Calculated properties

1. triclinic BiSe₂Cl₄ in P1̄, No. 2: evGW0@PBEsol theoretical electronic band gap 2.64 eV
2. In3PAs2 in Imm2: DFT (LDA) theoretical electronic band gap 0.00 eV; vs observed: In3PAs2 (alloy, F-43m): band gap = 0.7 eV (0 K, transmission edge and photoluminescence)
3. hexagonal Sr₂Pd₆CuAg₃ in P6̄m2, No. 187: DFT-r2SCAN theoretical electronic band gap 0.00 eV
4. orthorhombic GaAl₂PSb₂(100) in Imm2, No. 44, d_slab = 8.4 Å: DFT-PBEsol theoretical electronic band gap 0.87 eV
5. Ag5Al2 in I4/mmm: DFT (LDA) theoretical electronic band gap 0.00 eV
6. InAlSb2 in R3m, (11-20) surface, 6.7 Å film: PBEsol+D3 theoretical electronic band gap 0.21 eV
7. monoclinic Ga₃AlP₂As₂ in Pm, No. 6: DFT-HSE06 theoretical electronic band gap 1.82 eV
8. tetragonal Y₅SnSe₄(100) in I4/m, No. 87, d_slab = 4.6 Å: HISS theoretical electronic band gap 0.00 eV